According to DFT-r2SCAN, intermetallic AgZn5 in Cmmm has a bulk modulus B of 93 GPa.

When NbSi2 (P6222) is measured, the bulk modulus is 191.5 GPa (single crystal, resonant ultrasound spectroscopy). At the DFT-HSE06 level, NbSi2 in Cmcm shows a bulk modulus B of 171 GPa.

According to DFT-PBEsol, Sc4Pd3In in R-3m has a bulk modulus B of 110 GPa.

According to MACE-MPA-0 (machine-learned potential), Ag2CdGeS3Te in Cm has a bulk modulus B of 42 GPa.

According to PET-OMat-S (machine-learned potential), La4GeP2Se in Imma has a bulk modulus B of 64 GPa.

At the MACE-MPA-0 (machine-learned potential) level, the tungsten silicide WSi in P4/nmm shows a bulk modulus B of 292 GPa.

At the PET-MAD-S 1.6 (machine-learned potential) level, As2Ba2F2IrRh in P-4m2 shows a bulk modulus B of 68 GPa.

According to PET-OMat-S (machine-learned potential), intermetallic Ru6PtPd in Fm-3m has a bulk modulus B of 274 GPa.

At the PET-OMat-S (machine-learned potential) level, the iron cobalt palladium boride Fe4CoPd3B4 in Amm2 shows a bulk modulus B of 201 GPa.

According to DFT-PBEsol, the lanthanum copper oxide LaCu3O4 in Pm-3n has a bulk modulus B of 168 GPa.

According to MACE-MPA-0 (machine-learned potential), FePd3B4 in Pmm2 has a bulk modulus B of 219 GPa.

According to DFT-PBEsol, intermetallic Fe3Rh2 in P4/mmm has a bulk modulus B of 217 GPa.

At the DFT-PBEsol level, Nb11V in Cmmm shows a bulk modulus B of 182 GPa.

According to SevenNet-0 (machine-learned potential), Ti2Co3Ge in P63/mmc has a bulk modulus B of 193 GPa.

At the DFT-PBEsol level, Mg3CdBeSeTe4 in Cm shows a bulk modulus B of 41 GPa.

According to PET-OMat-S (machine-learned potential), intermetallic Ag2CoNiAl4 in P4mm has a bulk modulus B of 113 GPa.

According to DFT-r2SCAN, intermetallic Sc3Ni2Ag in P4/mmm has a bulk modulus B of 104 GPa.

At the EAM (force field) level, intermetallic Pd7Al in I4/mmm shows a bulk modulus B of 169 GPa.

According to DFT-r2SCAN, intermetallic TiTaIrRu5 in Pmm2 (lattice parameters set to TiTaIrCo5 values) has a bulk modulus B of 602 GPa.

At the DFT-r2SCAN level, the zirconium vanadium indium carbide Zr3VIn2C2 in P3m1 shows a bulk modulus B of 129 GPa.

At the rVV10 level, MoS7TeW3 in P3m1 shows a bulk modulus B of 57 GPa.

According to PET-OMAD-S (machine-learned potential), Ga2Al4P5As in P3m1 has a bulk modulus B of 79 GPa.

As measured, CeNi (Cmcm) has a bulk modulus of 22 GPa (powder, 298 K, X-ray diffraction in a diamond anvil cell). According to MACE-MPA-0 (machine-learned potential), intermetallic CeNi in Cmcm (remark: doubtful: it relaxed to a cell whose proportions differ from the given one's by over 8%) has a bulk modulus B of 55 GPa.

At the SevenNet-0 (machine-learned potential) level, Cu2SiSe4 in I-42m shows a bulk modulus B of 36 GPa.

According to PET-OMat-S (machine-learned potential), intermetallic NbV4Co in F-43m has a bulk modulus B of 167 GPa.

At the MACE-MPA-0 (machine-learned potential) level, As2In5NSb2 in R3m shows a bulk modulus B of 49 GPa.

At the PET-OMat-S (machine-learned potential) level, the titanium palladium germanide TiPdGe in P-6m2 shows a bulk modulus B of 140 GPa.

According to DFT-PBEsol, K2ZnH4 in I4/mmm has a bulk modulus B of 25 GPa.

According to PET-OMat-S (machine-learned potential), the indium gallium nitride In4GaN5 in I-4 has a bulk modulus B of 127 GPa.

At the DFT-PBEsol level, the iron boride FeB2 in P6/mmm (lattice parameters set to TaB2 values) shows a bulk modulus B of 97 GPa.

At the DFT-PBEsol level, the sodium silver fluoride NaAgF3 in Pm-3m shows a bulk modulus B of 70 GPa.

According to PET-MAD-S 1.6 (machine-learned potential), Ag4Bi in C2/m (on the lattice of Ag4Sn) (remark: doubtful) has a bulk modulus B of 96 GPa.